Computed values

Crystal	Symmetry	System	Theory	Remark	Result	observed
K$_3$Mn$_2$Cl$_7$	I4/mmm, tetragonal	-	DFT-LDA	-	volume 24.3 A^3/atom	-
LaAl$_2$Ge$_2$	P$\bar{3}$m1, trigonal	under biaxial strain of +1.5% in the (0001) plane	DFT (PBE)	without LO-TO splitting	highest optical phonon frequency at Γ 266 cm-1	-
Cs$_2$Pb$_2$Br$_3$I$_3$	Pmmm, orthorhombic	-	DFT (PBE)	-	softest optical mode frequency at q = 0 (negative if unstable) -39.32 cm-1	-
Na$_2$InGa	F$\bar{4}$3m, cubic	-	DFT (PBEsol)	-	softest optical mode frequency at q = 0 (negative if unstable) 108.9 cm-1	-
Hf$_2$ZrNbO$_8$	I$\bar{4}$2m, tetragonal	-	SCAN	doubtful	N(E) within ~0.4 eV of E$_F$ 0.319 states/eV per atom	-
Nb$_3$Mo$_3$Al$_2$	R32, rhombohedral	biaxially strained by +2% in the (0001) plane, cell otherwise fixed	PET-OMat-S (machine-learned potential)	-	strain energy 15.23 meV atom⁻¹; average of the two in-plane principal stresses (tension taken as positive) 7.091 GPa	-
ilmenite MgSnO$_3$	-	-	rigid-ion Morse (force field)	-	volume 11.5 A^3/atom	-
Hg3Se2Te	P63mc	-	DFT (PBE)	-	computed band gap E$_g$ 0.00 eV	-
Hf$_3$InN$_4$	Pm$\bar{3}$m, cubic	-	MACE-MPA-0 (machine-learned potential)	-	isotropic aggregate V$_P$ 5.733 km s⁻¹; transverse elastic wave velocity in the polycrystal 2.916 km s⁻¹; Debye temperature from elastic constants 425.5 K	-
SrHgPBr	Pmm2, orthorhombic	+2% uniaxial deformation along [001], cell otherwise fixed	PET-OMAD-S+D3(BJ) (machine-learned potential)	without LO-TO splitting	highest optical phonon frequency at Γ 345 cm-1	-
HfSnO4	R-3m	-	DFT (PBEsol)	-	unit-cell parameter a 3.543 Å; c lattice constant 35.87 Å; density ρ 9.227 g/cm3; mean NN distance 2.180 Å; min. NN distance for Sn 2.181 Å	-
Cd$_4$Hg$_2$SSe$_5$	P3m1, trigonal	-	Stillinger-Weber (force field)	-	elastic stiffness c44 24.93 GPa; Poisson's ratio from the Hill-averaged bulk and shear moduli 0.282; isotropic aggregate V$_P$ 3.760 km s⁻¹; transverse elastic wave velocity in the polycrystal 2.071 km s⁻¹; Debye temperature from elastic constants 228.1 K	-
RuWO5	I4mm	-	DFT (PBEsol)	-	volume 16.8 A^3/atom	-
NiMn	P4/mmm	-	r2SCAN+rVV10	doubtful	N(E) within ~0.4 eV of E$_F$ 0.602 states/eV per atom	-
Sn$_2$N	I4$_1$/amd, tetragonal	-	MACE-MPA-0 (machine-learned potential)	doubtful: it relaxed to a cell whose proportions differ from the given one's by over 8%	formation energy per atom 0.43 eV per atom	-
ReFePdNi5	P4/mmm	-	PW91	-	N(E) within ~0.2 eV of E$_F$ 1.316 states/eV per atom; DOS spin polarization near E$_F$ -32.86 %; largest single-site spin moment (m$_{max}$) 3.021 μ_B	-
HfSnS$_3$Se	P3m1, trigonal	[1$\bar{1}$00] axis strained uniaxially by +1.2%	optB88-vdW	doubtful	m$_e$* 0.46 mₑ	-
NbSiC$_2$	P6$_3$mc, hexagonal	-	PET-MAD-S 1.6 (machine-learned potential)	-	VRH shear modulus G 80.10 GPa; Young's modulus (Voigt–Reuss–Hill average) 211.5 GPa; elastic stiffness c11 320.4 GPa; elastic stiffness c12 76.65 GPa; elastic stiffness c13 173.0 GPa; elastic stiffness c33 298.8 GPa	-
wurtzite BP	P63mc	-	r2SCAN meta-GGA	-	computed band gap E$_g$ 1.20 eV	BP (zinc blende, F-43m): band gap = 2.0 eV
CsNaCl₂	Cmcm, #63	-	DFT-LDA	-	computed E$_g$^dir 4.363 eV	-
SnO	-	ultrathin sheet	DFT (PBE)	-	E$_{vac}$ − E$_{CBM}$ 2.36 eV	-
AlPO$_4$	I$\bar{4}$, tetragonal	biaxially strained by -2.25% in the (001) plane, cell otherwise fixed	DFT (PBEsol)	doubtful	harmonic mean of the directional hole effective masses 5.911 mₑ	-
SnReS$_2$Se$_2$	P3m1, trigonal	-	optB88-vdW	-	volume 22.3 A^3/atom	-
Zn$_2$SSe	P6$_3$mc, hexagonal	under biaxial strain of +1% in the (0001) plane	PET-OMat-S (machine-learned potential)	-	softest optical mode frequency at q = 0 (negative if unstable) 46.37 cm-1	-
WTe2	-	sheet, +0.75% biaxial strain in its plane	DFT (PBE)	-	electron work function 4.46 eV	-
In$_3$BP$_4$	P$\bar{4}$3m, cubic	-	DFT (PBE)	without LO-TO splitting	highest optical phonon frequency at Γ 515 cm-1	-
FePd	P6$_3$/mmc, hexagonal	-	DFT (PBEsol)	without LO-TO splitting	highest optical phonon frequency at Γ 245 cm-1	-
cubic CrN	-	-	DFT (PBEsol)	not the ground state; doubtful	bulk modulus 192 GPa	bulk modulus = 257 GPa (powder, 300 K, synchrotron X-ray diffraction in a large-volume press)
PtNiGe$_2$	P2$_1$/m, monoclinic	-	DFT (PBE)	-	minimum distance from Ge to its nearest neighbors 2.358 Å; distance from Ge to its farthest first-shell neighbor 2.866 Å	-
Ga$_2$AlAs$_3$	I$\bar{4}$m2, tetragonal	+3% uniaxial deformation along [110], cell otherwise fixed	DFT (PBE)	-	strain energy 6.316 meV atom⁻¹; tension-positive uniaxial stress 2.925 GPa	-
AgSbSe$_2$	P3m1, trigonal	-	HSE06 hybrid DFT	-	computed band gap E$_g$ 0.73 eV	AgSbSe2 (Fm-3m): band gap = 0.58 eV (298 K)
Cs$_2$TlBiBr$_6$	Fm$\bar{3}$m, cubic	under biaxial strain of -0.75% in the (001) plane	DFT (PBE)	-	volume 43.6 A^3/atom	-